Simulation summary

We ran r2SCAN+rVV10 on orthorhombic In1 Pb2 Se4 Tl1 (No. 63) and found that its cell volume per atom is 30.3 Å^3/atom.
We ran r²SCAN on hexagonal yttrium trifluoride (No. 194) and found that its cell volume per atom is 11.5 Å^3/atom. Experimentally, YF3 (Pnma) has a volume of 11.96 Å³/atom (diffraction).
We ran r2SCAN+rVV10 on NaLi2Ac3P4 (R-3m) and found that its magnetization M is 0.00 μB per atom.
When tetragonal Co1 Cs1 O2 (No. 129) is calculated with r2SCAN+U, the largest site-resolved magnetic moment is 2.69 μ_B and the μ_0M_s is 0.00 T. In the lab, Co1 Cs1 O2 (Cmce) shows an ordered moment of 2.628 μB (for Co, 300 K, neutron powder diffraction).
We ran HSE06 on hexagonal RbMnCl3 (P63/mmc) and found that its calculated energy band gap is 5.50 eV.
When MnPdF4 (Pnc2) is calculated with r2SCAN+U, the cell volume per atom is 13.4 Å^3/atom.
When cubic Nb1 V1 (No. 227) is calculated with GGA-PBE, the magnetization M is 0.00 μB per atom.
When trigonal H4 La2 Te1 (No. 164) is calculated with r2SCANh, the cell volume per atom is 16.5 Å^3/atom.
We ran r2SCAN+rVV10 on orthorhombic lead aluminate (No. 40) and found that its cell volume per atom is 14.0 Å^3/atom. In experiments on it, the volume is 14.14 Å³/atom (diffraction).
We ran r2SCAN+rVV10 on monoclinic Cl1 Rh1 Te1 (No. 11) and found that its crystallographic density D_x is 6.33 g/cm^3 and its cohesive energy is 3.92 eV/atom.
We ran GGA-PBEsol on Li2CaHfO4 (C2/m) and found that its formation enthalpy is -2.82 eV/atom.
When chalcopyrite zinc germanium arsenide is calculated with GGA-PBE, the magnetization M is 0.00 μB per atom.
When Th2Mn3Os (P63/mmc) is calculated with r²SCAN, the largest site-resolved magnetic moment is 3.59 μ_B, the μ_0M_s is 0.00 T, the abs((N_↑ − N_↓)/(N_↑ + N_↓)) at E_F is 0.0 % and the energy of the lowest non-ferromagnetic order relative to the ferromagnetic state is -106.7 meV per magnetic atom.
When RbCrS (P4/nmm) is calculated with r²SCAN, the cell volume per atom is 31.0 Å^3/atom.
When YNi4Zn (P-6m2) is calculated with r²SCAN, the magnetization M is 0.04 μB per atom.
When Sr2ScRuO6 (P21/c) is calculated with r2SCAN+rVV10, the largest site-resolved magnetic moment is 1.54 μ_B, the μ_0M_s is 0.00 T and the energy of the lowest non-ferromagnetic order relative to the ferromagnetic state is -62 meV per magnetic atom. Experiment gives it an ordered moment of 1.97 μB (for Ru, 3 K, neutron powder diffraction).